{"formula": "Pd8BaP2", "sg": "#12", "xc": "GGA-PBEsol", "enthalpy of formation [eV atom⁻¹]": -0.59}
{"formula": "InGaZnO4 (indium gallium zinc oxide)", "sg": "#63", "experiment": "InGaZnO4 (R-3m): band gap 3.27 eV (powder, optical gap)", "xc": "B3LYP", "calculated largest energy gap near the Fermi level [eV]": 3.061, "calculated ε(lowest unoccupied) − ε(highest occupied) [eV]": 3.061}
{"formula": "Sr2HFCl2", "sg": "#115", "case": "Br substitutional on Cl (Br_Cl), 1 in 16", "xc": "HSE", "calculated largest energy gap near the Fermi level [eV]": 5.561, "calculated ε(lowest unoccupied) − ε(highest occupied) [eV]": 5.561}
{"formula": "La2Pd3InSi4", "sg": "P-4m2", "case": "Cu substituting for Pd (5-fold site), 1 in 12", "xc": "r²SCAN", "energy of substitution [eV]": 1.09}
{"formula": "ordered MoSe0.5Te1.5", "sg": "#8", "case": "isolated sheet, 2 layers", "xc": "rVV10", "remark": "doubtful", "electron affinity [eV]": 4.40}
{"formula": "ordered In0.875Ga0.125P", "sg": "#42", "xc": "r2SCAN+D3(BJ)-ATM", "calculated largest energy gap near the Fermi level [eV]": 1.193, "calculated ε(lowest unoccupied) − ε(highest occupied) [eV]": 1.193}
{"formula": "Ag (metallic silver)", "case": "slab model of the (311) surface, about 10 Å thick, with Pt for the outermost Ag", "xc": "HSE", "electronic density of states near the Fermi level (within about 0.2 eV) [states/eV per atom]": 0.306}
{"formula": "In4TeSe2S", "sg": "#6", "case": "Pb substitutional on In (Pb_In) (site 4 of 8), 1 in 16", "xc": "r2SCAN+D3(BJ)", "remark": "doubtful: the moment doesn't fit the electron count, so bands are partly filled on this k-mesh", "net spin magnetic moment per cell [Bohr magnetons]": 0.778, "maximum spin magnetic moment on a single atom [Bohr magnetons]": 0.102}